ZrNi<sub>5</sub> in Cmmm, #65, +1.6% axial strain along [010] at fixed cross-section by HSE06 hybrid DFT → computed band gap E<sub>g</sub> 0.00 eV [expt.: unstrained ZrNi5 (AuBe5 type, F-43m): band gap 0 eV (a metal, no gap)]
BaCaZnSb2 in Cmc21 by r2SCAN+SOC → mean atomic volume 31.6 Å^3/atom
Tl<sub>2</sub>AgRhH<sub>6</sub> in P-3m1, #164 by LAK → mean atomic volume 15.5 Å^3/atom
orthorhombic MgSiN<sub>2</sub>, (100) in-plane biaxial strain of +0.75% by DFT (PBEsol) → minimum optical phonon frequency ω<sub>min</sub> at the Γ point (imaginary modes negative) 211.8 cm⁻¹, ⟨ε<sub>∞</sub>⟩ 4.439, zero-frequency electronic refractive index (directional average) 2.107
Zr<sub>4</sub>CO in P2/m, #10 by HSEsol → computed band gap E<sub>g</sub> 0.00 eV
Pt3Pd in Pm-3m by EAM (force field) → shear modulus (VRH average) 64.11 GPa, E<sub>VRH</sub> 178.9 GPa, single-crystal elastic constant C11 343.1 GPa, single-crystal elastic constant C12 254.1 GPa, single-crystal elastic constant C44 81.92 GPa, ν<sub>VRH</sub> 0.395
CuAlS<sub>2</sub> in P6<sub>3</sub>/mmc, #194, ε_[11-20] = +2.4%, uniaxial by r2SCAN meta-GGA → mean atomic volume 18.8 Å^3/atom [expt.: unstrained CuAlS2 (I-42d): volume 18.57 Å³/atom (diffraction)]
wolframite-type MgMoO<sub>4</sub>, at a pressure of 2 GPa by r2SCAN+D3(BJ) → static dielectric constant 14.0 [expt.: MgMoO4 (C2/m) at ambient pressure: static permittivity 7 (polycrystal, microwave measurement)]